First-principles data

When Ba2Cl2Cu3O4 [I4/mmm] is calculated with revTPSS, the average volume per atom is 19.6 Å3/atom. Experimentally, Ba2Cl2Cu3O4 (I4/mmm) has a volume of 19.10 Å³/atom (diffraction).

When monoclinic thallium gallium selenide [C2/c] is calculated with PBEsol, the average volume per atom is 27.6 Å3/atom. Experimentally, TlGaSe2 (C2/c) has a volume of 28.00 Å³/atom (diffraction).

We ran rVV10 on NdVO4 [I41/amd] and found that its average volume per atom is 14.9 Å3/atom. Measurements on it find a volume of 14.39 Å³/atom (diffraction).

We ran PBEsol on K3Mo10O30 [C2/m] and found that its average volume per atom is 14.2 Å3/atom. When it is measured, the volume is 14.08 Å³/atom (diffraction).